Simulation summary

[LAK] trigonal HgAcO6I (space group P312), neutral actinium self-interstitial (Ac_i), 27-atom host supercell: calculated widest gap near the Fermi level = 1.267 eV, calculated gap between filled and empty levels = 0.000 eV
[r2SCAN+SOC] monoclinic SnCuScS3 (space group P21/m), neutral tin self-interstitial (Sn_i), 36-atom host supercell (remark: doubtful: the cell, or its vacuum, may be too small for this result): calculated widest gap near the Fermi level = 0.395 eV, calculated gap between filled and empty levels = 0.395 eV
[MS0] NaCl-type strontium sulfide, neutral vacant strontium site (Va_Sr), 32-atom host supercell: calculated widest gap near the Fermi level = 3.125 eV, calculated gap between filled and empty levels = 0.000 eV [lab value: undoped SrS (Fm-3m): band gap = 4.1 eV]
[DFT-HSE06] scheelite-type LuVO4 (space group I41/a), La substituting for V, 12.5% La (remark: doubtful: the cell's symmetry or starting geometry may have kept it from a lower structure): calculated widest gap near the Fermi level = 2.653 eV, calculated gap between filled and empty levels = 0.337 eV, largest spin moment on one atom = 0.346 μB [lab value: LuVO4 (I41/amd): optical gap = 3.76 eV (at an unstated temperature, by optical absorption, on a single crystal)]
[DD-RSH-CAM] rhombohedral SnSr2I6 (space group R-3m), neutral hydrogen at an interstitial site (H_i), 36-atom host supercell: calculated widest gap near the Fermi level = 2.574 eV, calculated gap between filled and empty levels = 2.574 eV, net spin moment of the cell = 1 μB, largest spin moment on one atom = 0.490 μB
[r2SCAN-L] FeSi2 (space group Cmce): calculated widest gap near the Fermi level = 0.750 eV, calculated gap between filled and empty levels = 0.750 eV [lab value: band gap = 0.86 eV (β, quasidirect)]
[M11-L] monoclinic Zn2HgTe3 (space group Cc), tellurium-site arsenic (As_Te) (site 2 of 3), 16.7% As-doped: calculated widest gap near the Fermi level = 1.739 eV, calculated gap between filled and empty levels = 0.000 eV
[DSH] rhombohedral Zn2CsBO3Cl2 (space group R32), oxygen-site nitrogen (N_O), 1-in-12 replacement (remark: doubtful): calculated widest gap near the Fermi level = 6.385 eV
[DFT-PBEsol] tetragonal Al2BAs3 (space group I-4m2): calculated widest gap near the Fermi level = 0.686 eV, calculated gap between filled and empty levels = 0.686 eV
[SCAN+rVV10] tetragonal MnRb2Cl5Br (space group I4mm), neutral chlorine-on-bromine antisite (Cl_Br), 36-atom host supercell: calculated widest gap near the Fermi level = 1.165 eV, calculated gap between filled and empty levels = 1.165 eV
[DFT-PBEsol] monoclinic Lu3Y2LaO9 (space group Cm), neutral vacant lutetium site (Va_Lu) (site 2 of 3), 30-atom host supercell: calculated widest gap near the Fermi level = 3.446 eV, calculated gap between filled and empty levels = 0.000 eV
[DFT-HSE06] orthorhombic ordered Cd0.75Zn0.25Se0.5Te0.5 (space group Amm2): calculated widest gap near the Fermi level = 1.316 eV, calculated gap between filled and empty levels = 1.316 eV
[DFT-HSE06] cubic CoZr6Cl15 (space group Im-3m): calculated widest gap near the Fermi level = 1.814 eV, calculated gap between filled and empty levels = 1.814 eV
[DFT-HSE06] CuCdGaS3 (space group Cm), P substituting for S (next to 2 Cd, 1 Cu and 1 Ga), 1 in 18: calculated widest gap near the Fermi level = 1.288 eV, calculated gap between filled and empty levels = 0.000 eV
[AM05] monoclinic ordered Hf2.5Zr0.5N2O3 (space group Cm): calculated widest gap near the Fermi level = 2.948 eV, calculated gap between filled and empty levels = 2.948 eV
[DFT-HSE06] pyrochlore indium disilicate, indium-site platinum (Pt_In), 1-in-8 replacement: calculated widest gap near the Fermi level = 2.494 eV, calculated gap between filled and empty levels = 2.494 eV, net spin moment of the cell = 1 μB, largest spin moment on one atom = 0.553 μB
[PBE0] tetragonal SrTiO3 (space group I4/mcm): calculated widest gap near the Fermi level = 4.177 eV, calculated gap between filled and empty levels = 4.177 eV [lab value: band gap = 3.22 eV (perovskite, single crystal, 8 K, photoluminescence)]
[HSE06+D3(BJ)] monoclinic AsSe2 (space group C2/m), selenium-site bismuth (Bi_Se) (next to 1 Se), 1-in-24 replacement: calculated widest gap near the Fermi level = 0.690 eV, calculated gap between filled and empty levels = 0.000 eV
[DFT (LDA)] monoclinic BiSn2Sb3Te8 (space group Cm), neutral vacant antimony site (Va_Sb) (site 2 of 3), 42-atom host supercell: calculated widest gap near the Fermi level = 0.274 eV, calculated gap between filled and empty levels = 0.000 eV
[DFT-HSE06] Cr3GaTiSe8 (space group R3m), neutral Se vacancy (next to 3 Cr), 26-atom cell (remark: doubtful: the moment doesn't fit the electron count, so bands are partly filled on this k-mesh): calculated widest gap near the Fermi level = 0.277 eV, calculated gap between filled and empty levels = 0.000 eV, net spin moment of the cell = 19.75 μB, largest spin moment on one atom = 3.537 μB
[DFT-HSE06] ZrTi2Sn2Se10, Pb substituting for Sn in a sheet, 1 in 6: calculated widest gap near the Fermi level = 0.714 eV, calculated gap between filled and empty levels = 0.714 eV
[DD-RSH-CAM] BaH5O3Br (space group P4/nmm), S substituting for Br, 1 in 4 (remark: doubtful): calculated widest gap near the Fermi level = 3.788 eV
[BEEF-vdW] triclinic SnZr2Hf2S10 (space group P-1), neutral tin-on-zirconium antisite (Sn_Zr), 30-atom host supercell: calculated widest gap near the Fermi level = 0.803 eV, calculated gap between filled and empty levels = 0.803 eV
[PBE0] rhombohedral SnLa2SrO6 (space group R-3), strontium-site barium (Ba_Sr), 1-in-4 replacement: calculated widest gap near the Fermi level = 5.910 eV, calculated gap between filled and empty levels = 5.910 eV
[DFT-r2SCAN] trigonal magnesium orthosilicate (space group P-3m1), silicon-site copper (Cu_Si), 1-in-6 replacement: calculated widest gap near the Fermi level = 4.236 eV, calculated gap between filled and empty levels = 0.840 eV [lab value: undoped Mg2SiO4 (Pnma): optical gap = 8.4 eV (optical absorption and reflectivity)]
[r2SCAN+D3(BJ)-ATM] monoclinic La3NTe3 (space group C2/m): calculated widest gap near the Fermi level = 1.442 eV, calculated gap between filled and empty levels = 1.442 eV
[DFT-HSE06] monoclinic ordered In0.25Ga0.75As0.5Sb0.5 (space group Cm), arsenic-site tin (Sn_As) (next to 3 Ga and 1 In), 12.5% Sn-doped: calculated widest gap near the Fermi level = 0.527 eV, calculated gap between filled and empty levels = 0.000 eV
[DFT-HSE06] chalcopyrite CuInSe2 (space group I-42d), As substituting for In, 10% As: calculated widest gap near the Fermi level = 0.914 eV, calculated gap between filled and empty levels = 0.914 eV [lab value: undoped CuInSe2 (I-42d): band gap = 1.04 eV (298 K)]
[DFT-HSE06] monoclinic CsHF (space group C2/m), cesium-site potassium (K_Cs), 1-in-8 replacement: calculated widest gap near the Fermi level = 7.041 eV, calculated gap between filled and empty levels = 7.041 eV
[DFT (LDA)] tetragonal CuBS2 (space group I-42d), copper-site zinc (Zn_Cu), 25% Zn-doped: calculated widest gap near the Fermi level = 1.394 eV, calculated gap between filled and empty levels = 0.000 eV [lab value: CuBS2 (I-42d): optical gap = 3.61 eV (at an unstated temperature, by diffuse reflectance, on a powder)]
[DFT-HSE06] monoclinic ordered In0.75Al0.25As (space group Cm): calculated widest gap near the Fermi level = 0.770 eV, calculated gap between filled and empty levels = 0.770 eV
[Hartree-Fock] orthorhombic SnTiBa2O6 (space group Amm2), neutral tin self-interstitial (Sn_i), 30-atom host supercell: calculated widest gap near the Fermi level = 8.639 eV, calculated gap between filled and empty levels = 8.639 eV